Simulation summary

formula, space group, case, functional, remark, result, observed
Sr6AsP2At3, "C2/m, no. 12", "+2% uniaxial strain along [100], other dimensions held", PBEsol, doubtful, conduction-band effective mass 0.17 m_0, -
FeAsO4, C2, on the lattice of FePO4, mBEEF, -, max. atomic spin moment m_s 4.071 μ_B, "unstrained FeAsO4 (P21/c): ordered moment = 4.01 μB (for Fe, 4.2 K, time-of-flight neutron powder diffraction)"
Ge5Si8C, R3m, -2% biaxial strain in the (0001) plane, PBEsol, -, "near-Fermi-level density of states (DOS, window half-width ≈ 0.4 eV) 0.103 states/eV per atom; ΔE vs. the undeformed cell 9.865 meV per atom; ⟨σ_∥⟩ (tension positive) -4.038 GPa", -
perovskite yttrium orthoscandate, -, -, r²SCAN, -, lattice parameter a 5.724 Å; length of lattice vector b 7.926 Å; cell parameter along the c axis 5.429 Å; ρ_calc 4.904 g cm⁻³; mean nearest-neighbour (NN) spacing 2.121 Å; shortest center-to-vertex distance in the Sc coordination polyhedron 2.084 Å, "density = 4.931 g/cm³ (perovskite, from unit-cell volume)"
Ag3Pd3CaSr2Ba3, "C2, no. 5", +1% biaxial strain in the (100) plane, HSE06, -, calculated energy band gap 0.00 eV, -
Ta4FeIr3, I4/mmm, -, SevenNet-0 (machine-learned potential), -, softest optical mode frequency at q = 0 (negative if unstable) -62.08 cm-1, -
Ta2SrBa3O9, "P-3m1, no. 164", -, HSE06, -, "calculated direct gap E_g,dir 5.079 eV", -
ZnVPO6, Cm, -, HSE06, -, ρ_calc 3.737 g cm⁻³; mean nearest-neighbour (NN) spacing 1.637 Å; length of lattice vector b 3.547 Å; cell parameter along the c axis 6.381 Å; conventional-cell β 99.23 deg; mean distance between the phosphorus site and the 6 closest atoms 1.869 Å, -
Co7Mn, "Fm-3m, no. 225", -0.5% biaxial strain in the (110) plane, PBEsol, -, calculated energy band gap 0.00 eV, -
Bi2Lu2Cs2S, "I4/mmm, no. 139", -, HSE06, doubtful: it includes the strain energy of another functional's geometry, heat of formation -1.14 eV per atom, -
GaIn4B2As7, "Imm2, no. 44", -, HSEsol, -, "calculated direct gap E_g,dir 0.437 eV", -
ReZnPb2O6, "I4/m, no. 87", -, HSE06, -, calculated energy band gap 0.00 eV, -
SrNiSO6, P312, -, HSE06, -, volume 11.3 Å³ per atom, -
ordered ZrS0.2Se1.8, "P3m1, no. 156", at 1.5 GPa, r²SCAN+D3(BJ), -, "calculated direct gap E_g,dir 1.054 eV", -
NbTaHf, "P3m1, no. 156", -, PBEsol, -, "near-Fermi-level density of states (DOS, window half-width ≈ 0.2 eV) 1.279 states/eV per atom; ⟨v_F⟩ 3.095 10⁵ m/s; Hill shear modulus 48.68 GPa; polycrystalline Young's modulus (Hill) 132.6 GPa; elastic stiffness coefficient c11 224.2 GPa; elastic stiffness coefficient c12 151.7 GPa", -
Ti5Ge3O, "P63/mcm, no. 193", -, MACE-MPA-0 (machine-learned potential), -, volume 14.5 Å³ per atom, -
InAg6Cu2, "Immm, no. 71", -, LDA, -, "near-Fermi-level density of states (DOS, window half-width ≈ 0.2 eV) 0.281 states/eV per atom", -
tricopper germanide, "Pm-3m, no. 221", at 9 GPa, PBEsol, "doubtful: the average over energy may be far from the value at the Fermi level itself, and can even change the other way", "near-Fermi-level density of states (DOS, window half-width ≈ 0.4 eV) 0.291 states/eV per atom", -
Cr5Ta, "Cmmm, no. 65", -, PET-OMat-S (machine-learned potential), -, volume 12.7 Å³ per atom, -
HfCrF6, "I4/mmm, no. 139", no spin, SCAN+rVV10, doubtful: it includes the strain energy of another functional's geometry, energy relative to the FM-initialized state 2719 meV per Cr atom, -
Cu3Ni4Co, "P2/m, no. 10", -, PBEsol+SOC, -, "near-Fermi-level density of states (DOS, window half-width ≈ 0.2 eV) 1.143 states/eV per atom; max. atomic spin moment m_s 1.689 μ_B; maximum absolute local orbital moment 0.090 μ_B", -
Ni3Pt2CoSi6, "P4mm, no. 99", -, SG4, -, "near-Fermi-level density of states (DOS, window half-width ≈ 0.4 eV) 0.298 states/eV per atom", -
La4IrO7, C2/m, at 6 GPa, vdW-DF-cx, -, "near-Fermi-level density of states (DOS, window half-width ≈ 0.4 eV) 0.243 states/eV per atom", -
stannic sulfide, "R-3m, no. 166", -, LDA, -, volume 22.4 Å³ per atom, -
Sr4TeSe3, Imma, -, LDA, -, hole effective mass m_h* harmonically averaged over directions 0.384 m_0, -
CdGaCsCl6, "P312, no. 149", -, PBEsol, doubtful, hole effective mass m_h* harmonically averaged over directions 3.249 m_0, -
AlWO4, "I41/a, no. 88", -, vdW-DF2, doubtful: it includes the strain energy of another functional's geometry, heat of formation -2.71 eV per atom, -
Cd4SnSSe4, "R3m, no. 160", -, LDA, -, "near-Fermi-level density of states (DOS, window half-width ≈ 0.2 eV) 0.114 states/eV per atom", -
InSO3H, P-1, on the lattice of InSeO3H, DD-r²SCANH, -, "calculated direct gap E_g,dir 3.602 eV; 50th-percentile optical transition energy 10.17 eV", -
BiIn2AgNi3, "Cm, no. 8", -, MACE-MPA-0 (machine-learned potential), -, heat of formation 0.01 eV per atom, -
CdPbSe2, "Pmmn, no. 59", -, HSE06, -, "calculated direct gap E_g,dir 1.442 eV", -
cadmium pyrosulfate, "P-1, no. 2", -, PET-OMat-S (machine-learned potential), -, softest optical mode frequency at q = 0 (negative if unstable) 55.21 cm-1, -